BaAuInGe2 in I4mm / hybrid DFT (HSE06) / lowest optical phonon frequency at Γ (imaginary shown as negative): 54.58 cm⁻¹
CdCu₂GeS₂Te₂ in C2 / DFT (r2SCAN) / computed electronic band gap: 0.41 eV
ordered Sn₀.₈Ge₀.₂Te in I4 / DFT (r2SCAN) / hole effective mass (harmonic mean over directions): 0.115 m0
SnBa₂O₄ in Pbam / DFT (PBEsol) / static dielectric constant κ: 15.8
ZnPbRb₂F₆ in Fm-3m / PBEsol+D3 / volume per atom: 17.1 Å3/atom
Pb₅SnSiO₈ in Imm2 / DFT (r2SCAN) / direction-averaged optical dielectric constant: 4.786 / zero-frequency electronic refractive index (directional average): 2.188
InGa4P3As2 in R3m, +0.5% uniaxial strain along [11-20] / hybrid DFT (HSE06) / computed lowest direct bandgap: 1.565 eV / strain energy per atom: 0.214 meV atom⁻¹ / uniaxial stress (+ tensile, − compressive): 0.609 GPa
BeHg6Se5Te2 in R3m / hybrid DFT (HSE06) / volume per atom: 29.2 Å3/atom
ordered BaSi₀.₅Ge₀.₅O₃ in P2₁ / DFT (r2SCAN) / Hill shear modulus: 31.40 GPa / VRH Young's modulus: 79.53 GPa / Hill-averaged Poisson ratio: 0.267 / longitudinal sound velocity vl (polycrystalline): 4.581 km/s / S-wave velocity of the polycrystalline material: 2.585 km/s
CuAgV₂ in P4mm / PET-MAD-S 1.6 (machine-learned potential) / volume per atom: 13.9 Å3/atom
ordered InP₀.₅Sb₀.₅ in Cm / DFT (r2SCAN) / mean distance d_avg of the 4 nearest atoms from the In site: 2.700 angstrom
ScNaO₂ in R3m / DFT (PBEsol) / computed electronic band gap: 4.08 eV
CO₂ in R-3m, at 3 GPa / r²SCAN+D3(BJ) (remark: without LO-TO splitting) / maximum zone-center phonon frequency (no LO-TO splitting): 2349 cm⁻¹ [observed: CO2 (alpha-CO2 (cubic), Pa-3): highest zone-centre phonon 2344 cm⁻¹ (film, 65 K, infrared transmission spectroscopy)]
zircon-type VLuO₄, -1.2% uniaxial strain along [001] / DFT (LDA) / computed lowest direct bandgap: 2.865 eV [observed: VLuO4 (I41/amd): optical gap 3.76 eV (at an unstated temperature, by optical absorption, on a single crystal)]
Li2YScSe3S in Pm / DFT (r2SCAN) / static dielectric constant κ: 21.3
Rh₂Ta in Cmcm / PBEsol+DMFT / max. long-lived d moment (PM state): 0.060 μB / maximum equal-time d-shell moment: 1.251 μB / quasiparticle mass renormalisation: 1.090
CoGe₂ in Fm-3m, on the lattice of CoSi2 / SCAN / computed electronic band gap: 0.00 eV [observed: unstrained CoGe2 (phase not stated): band gap 0 eV (metallic, no gap)]
BaAs in P-6m2 / hybrid DFT (HSE06) / computed electronic band gap: 0.86 eV
Cu₃AuMg₄ in P4/mmm / PET-MAD-S 1.6 (machine-learned potential) / Hill shear modulus: 30.59 GPa / VRH Young's modulus: 80.90 GPa / single-crystal elastic constant C11: 141.3 GPa / single-crystal elastic constant C12: 15.89 GPa / single-crystal elastic constant C13: 69.61 GPa / single-crystal elastic constant C33: 89.76 GPa
CuCaTeF in P4/nmm, +1.5% biaxial strain in the (001) plane / r²SCANh / computed electronic band gap: 2.80 eV
ordered Hf₀.₂₅Zr₀.₇₅Pb₂ in Cm / DFT (r2SCAN) / volume per atom: 25.3 Å3/atom
VNb₃Si₂C₂ in P3m1 / DFT (PBEsol) / volume per atom: 13.0 Å3/atom
BaZnSi3 in I-4m2 / r²SCAN+D4+SOC / density of states N(E) averaged over approximately EF ± 0.2 eV: 0.328 states/eV per atom
Ga₂Cu₂TiMg in P-3m1, on the lattice of MgScCu2Ga2 / DFT (PBEsol) / intrinsic resistivity at 300 K: 14.7 μΩ-cm